| Crystal | Space group | System | Theory | Remark | Result | measured |
|---|---|---|---|---|---|---|
| SiSn | P63mc, No. 186 | - | GGA-PBEsol | doubtful: it includes the strain energy of another functional's geometry | ΔE (vs. P2/c phase) -56.75 meV per atom | - |
| TaNbV2O10 | Amm2 | +1% biaxial strain in the (001) plane | SevenNet-l3i5+D3(BJ) (machine-learned potential) | - | V/N 16.2 Å3/atom | - |
| 1T-TaSe2 | P-3m1, No. 164 | (0001) biaxial strain, ε = +1% | rev-vdW-DF2 | without LO-TO splitting | maximum zone-center phonon frequency (no LO-TO splitting) 257 cm⁻¹ | - |
| tantalum tungsten molybdenum selenide Ta2WMoSe8 | P3m1, No. 156 | (0001) biaxial strain, ε = -1.5% | r2SCAN+rVV10 | - | average DOS within approximately ±0.4 eV of the Fermi level 0.342 states/eV per atom | - |
| MnZnSb2O7 | C2, No. 5 | - | r²SCAN | - | magnetic moment per atom 0.45 μ_B/atom | - |
| tantalum niobium carbide TaNbC | P3m1, No. 156 | P3m1 ordered phase, 30% dissimilar pairs | MACE-MPA-0 (machine-learned potential) | - | V/N 13.9 Å3/atom | - |
| indium scandium oxide In3ScO6 | R3, No. 146 | lattice fixed to that of Y3ScO6 | PW91 | - | computed band gap 1.73 eV | - |
| CSiO4 | P21, No. 4 | - | GGA-PBE | - | mass density 2.783 g/cm^3; mean NN distance 1.459 Å; lattice parameter a 4.522 Å; cell length b 4.374 Å; c lattice constant 6.281 Å; β (conventional cell) 90.18 deg | - |
| VCoSi | F-43m | - | GGA-PBEsol | - | V/N 12.9 Å3/atom | VCoSi (Pnma): volume 12.23 Å³/atom (293 K, diffraction) |
| Ni-Ag compound NiAg | R-3m, No. 166 | - | EAM (force field) | - | Debye temperature from elastic constants 271.2 K | - |
| CuFeP | P-62m | - | DFT-LDA | doubtful: it includes the strain energy of another functional's geometry | heat of formation -0.07 eV/atom | - |
| WTiS2Te2 | P3m1, No. 156 | - | rVV10 | - | heat of formation -0.65 eV/atom | - |
| InAlAsSb | R3m, No. 160 | (0001) biaxial strain, ε = -3.6% | GGA-PBE | - | lattice parameter a 4.238 Å; c lattice constant 21.84 Å; mass density 4.964 g/cm^3; mean NN distance 2.554 Å; shortest bond length from Al to its first coordination sphere 2.472 Å; distance from Al to its farthest first-shell neighbor 2.636 Å | - |
| Cu2CN2 | I4/mmm, No. 139 | -2.25% biaxial strain parallel to (100), zero out-of-plane strain | vdW-DF-cx | - | frequency of the lowest Γ-point optical mode (negative values denote imaginary frequencies) 67.25 cm⁻¹ | - |
| PtSSe | P-1, No. 2 | P-1 ordered phase, 54% dissimilar pairs | PBE+D3(BJ) | - | average DOS within approximately ±0.4 eV of the Fermi level 0.191 states/eV per atom; energy per atom referenced to the C2/m atomic arrangement -0.316 meV per atom | - |
| GeS | - | 2D slab, biaxial in-plane strain ε = +1% | GGA-PBEsol | doubtful: it relaxed to a cell whose proportions differ from the given one's by over 8% | valence band maximum below the vacuum level 4.73 eV | - |
| TaGe2Sb | R3m, No. 160 | - | MACE-MPA-0 (machine-learned potential) | doubtful: it relaxed to a cell whose proportions differ from the given one's by over 8% | V/N 21.3 Å3/atom | - |
| In2NSb | P-4m2, No. 115 | - | r²SCAN | - | C44 22.51 GPa | - |
| magnesium cadmium zinc telluride MgCdZn3Te5 | R3m, No. 160 | - | GGA-PBE | - | heat of formation -0.54 eV/atom | - |
| C40 NbSi2 | P6422 | -3.6% biaxial strain in the (0001) plane, other dimensions held | r²SCAN | - | average DOS within approximately ±0.2 eV of the Fermi level 0.390 states/eV per atom; strain-induced change in total energy 59.42 meV per atom; mean in-plane stress (negative in compression) -19.44 GPa | - |
| La-Pd compound LaPd2 | P6/mmm, No. 191 | - | GGA-PBE | - | average DOS within approximately ±0.2 eV of the Fermi level 0.603 states/eV per atom; mean magnitude of the group velocity on the Fermi surface 4.192 10⁵ m/s | - |
| lead zirconium tin oxide Pb2ZrSnO6 | Amm2, No. 38 | (001) biaxial strain, ε = +1% | HSE06@PBE | - | computed minimum direct band gap 3.374 eV | - |
| Ru2GeSi | P21 | - | DFT-LDA | doubtful: the gap is so narrow that the bands may be crossed or inverted | computed band gap 0.12 eV | RuSi0.5Ge0.5 (alloy, P213): band gap 0.2 eV (electrical transport) |
| Pd-Fe compound Pd3Fe | C2/m, No. 12 | - | GGA-PBEsol | - | average DOS within approximately ±0.2 eV of the Fermi level 0.941 states/eV per atom; mean magnitude of the group velocity on the Fermi surface 3.339 10⁵ m/s; degree of spin polarisation around E_F -59.73 %; maximum local spin moment 3.133 μ_B | Pd3Fe (Pm-3m): ordered moment 3 μB (for Fe, a preliminary value, reduced to 0 K, by neutron diffraction, on an ordered as-cast sample) |